First-principles data

Task: estimate the rMS-RPBEl result for In₂Pu (space group P6/mmm, No. 191) (remark: not the ground state).
Answer: net magnetization 2.0 Bohr magnetons per atom

Task: estimate the HSE06 hybrid DFT result for Ni₂PdSi₂ (space group I4/mmm, No. 139) (at 6 GPa).
Answer: D(E) averaged from about 0.2 eV below to about 0.2 eV above EF 0.417 states/eV per atom

Q: What does GGA-PBEsol give for Ni₂ReRh₅ (space group I4/mmm, No. 139) (at 4 GPa)?
A: The D(E) averaged from about 0.2 eV below to about 0.2 eV above EF is 1.199 states/eV per atom, the spin polarisation of the electronic states near the Fermi level is -8.07 % and the largest atomic spin magnetic moment is 0.198 μ_B.

Task: estimate the GGA-PBEsol result for BaMoS4 (space group I41/a) (+0.8% biaxial strain in the (001) plane).
Answer: average volume per atom 28 Å^3/atom

Q: What does r2SCAN+D3(BJ)-ATM give for ZrTa3Pt2Ge4 (space group P-1) (remark: doubtful: it includes the strain energy of another functional's geometry)?
A: The energy relative to the Cm ordering is -7.756 meV per atom.

Q: What does GAM give for Sr2CuF8 (space group C2/m) (remark: doubtful: it includes the strain energy of another functional's geometry)?
A: The formation energy from the elements is -2.6 eV/atom.

Q: What does WC give for y-O₇Si₂Y₂?
A: The calculated energy gap is 5.3 eV.

Q: What does GGA-PBEsol give for Li₄O₄Rh (space group I4/m, No. 87)?
A: The formation energy from the elements is -1.5 eV/atom.

Task: estimate the HSE06+D3(BJ) result for C10H12P2O8S2 (space group P-1).
Answer: average volume per atom 11 Å^3/atom

Q: What does GGA-PBEsol give for CaPtO3 (space group P6322) (remark: doubtful)?
A: The directionally averaged hole effective mass (harmonic mean) is 2.276 m₀.

Q: What does PBEsol+D3 give for AlAs₄Ga₃ (space group Cm, No. 8) (remark: doubtful: it includes the strain energy of another functional's geometry)?
A: The formation energy from the elements is -0.3 eV/atom.

Task: estimate the r2SCAN meta-GGA result for Cd2PtSn (space group Cmc21) (-0.5% uniaxial strain along [001]).
Answer: longest Cd bond length in the first coordination shell 3.550 Å and mean strain normal to the load axis 0.202 %

Q: What does SevenNet-0 (machine-learned potential) give for Ag₂Cu₃In (space group C2, No. 5) (remark: doubtful: it relaxed to a cell whose proportions differ from the given one's by over 8%)?
A: The G_VRH is 17.75 GPa, the E_VRH is 50.29 GPa, the Poisson's ratio (Hill) is 0.416, the longitudinal sound speed in the polycrystalline material is 3.664 km s⁻¹, the shear sound speed (polycrystalline) is 1.388 km s⁻¹ and the elastic Debye temperature θD is 187.4 K.

Q: What does GGA-PBEsol give for Cr₃Rh₇ (space group C2/m, No. 12) (remark: not the ground state)?
A: The lowest ω_opt(Γ) (< 0 if imaginary) is 112.6 cm^-1.

Q: What does BEEF-vdW give for CW (space group I4₁/amd, No. 141) (on the lattice of WB)?
A: The D(E) averaged from about 0.2 eV below to about 0.2 eV above EF is 0.427 states/eV per atom.

Task: estimate the PET-MAD-S 1.6+D3(BJ) (machine-learned potential) result for C₈H₈ClNO₆ (space group P1̄, No. 2) (at 4 GPa).
Answer: average volume per atom 8 Å^3/atom
In experiments on C8H8ClNO6 (P-1) at ambient pressure, the volume is 10.37 Å³/atom (223 K, diffraction).